GGA-PBE gives Ag3Bi (No. 221) a compression modulus of 73 GPa.

PBE+D3(BJ) gives gamma-GaSe a compression modulus of 31 GPa. In the lab, GaSe (P-6m2) shows a bulk modulus of 28.6 GPa (the Reuss average, which is a lower bound, from measured elastic constants).

GGA-PBEsol gives Sn2SbI (P-6m2) (remark: doubtful: differences from other cells or methods may come from unequal k-meshes, smearings or other settings) a compression modulus of 35 GPa.

PET-OMat-S (machine-learned potential) predicts that SbFeO3 (No. 161) (remark: not the ground state) has a compression modulus of 55 GPa.

MACE-MPA-0 (machine-learned potential) gives CoPdSi4 (No. 141) a compression modulus of 156 GPa.

r²SCAN gives In3P2As (No. 44) a compression modulus of 65 GPa.

MACE-MPA-0 (machine-learned potential) gives EuPdAgAs2 (No. 129) a compression modulus of 69 GPa.

PBE+D3(BJ) predicts that InGaSSe (No. 187) has a compression modulus of 29 GPa.

r²SCAN predicts that Ga5InAs6 (No. 156) has a compression modulus of 69 GPa.

GGA-PBEsol gives NbSiP (P4/nmm) (on the lattice of NbSiAs) a compression modulus of 135 GPa.

MACE-MPA-0 (machine-learned potential) predicts that CrNbN2 (No. 187) has a compression modulus of 274 GPa.

r²SCAN predicts that OsSe2 (No. 58) has a compression modulus of 156 GPa.